Task: estimate the evGW@r2SCAN result for tetragonal Pb$_2$AlTaO$_6$ in P4/mmm, No. 123 (at the lattice parameters of Pb$_2$FeTaO$_6$).
Answer: computed min. direct gap 3.489 eV and median optical transition energy E$_{med}$ 7.901 eV

Q: What does PET-OMat-S (machine-learned potential) give for tetragonal Sc$_5$HfLi$_4$ in P4/mmm, No. 123?
A: The stiffness matrix element C44 is 30.36 GPa, the Voigt-Reuss-Hill Poisson ratio ν$_{VRH}$ is 0.275, the speed of sound (longitudinal, polycrystalline) is 4.344 km s⁻¹, the transverse wave speed c$_T$ in a polycrystalline solid is 2.418 km s⁻¹ and the θ$_D$ from the mean sound velocity is 287.8 K.

Task: estimate the HSE06 hybrid DFT result for CuAu-ordered CuInS2 in P-4m2 (+0.8% biaxial strain in the (001) plane).
Answer: strain perpendicular to the (001) plane -1.114 %

Experimentally, BaSnO3 (Pm-3m) has a volume of 13.87 Å³/atom (diffraction).
Q: What does rigid-ion Morse (force field) give for rhombohedral barium tin oxide (BaSnO$_3$) in R$\bar{3}$m, No. 166?
A: The mean atomic volume is 16 Å^3/atom.

Task: estimate the SevenNet-0 (machine-learned potential) result for monoclinic TaNb$_4$MoC$_3$ in Cm, No. 8.
Answer: B$_0$ 227 GPa

Task: estimate the rev-vdW-DF2 result for monoclinic ordered Bi$_2$S$_{1.5}$Te$_{1.5}$ in Cm, No. 8 ((0001)-plane biaxial strain: -3%) (remark: doubtful: it relaxed to a cell whose proportions differ from the given one's by over 8%).
Answer: energy relative to the unstrained structure 13.99 meV per atom and average in-plane normal stress (+ tensile, − compressive) -2.551 GPa

Q: What does PET-OMAD-S+D3(BJ) (machine-learned potential) give for triclinic Te$_2$O$_3$F$_2$ in P$\bar{1}$, No. 2 (+3.6% strain applied along the [100] axis)?
A: The energy relative to the unstrained structure is 2.135 meV per atom and the uniaxial tensile stress (negative in compression) is 1.367 GPa.

Task: estimate the HSE06 hybrid DFT result for tetragonal ordered Si$_{0.3}$Ge$_{0.7}$ in I$\bar{4}$m2, No. 119 (+0.8% strain applied along the [100] axis).
Answer: computed electronic band gap 0.9 eV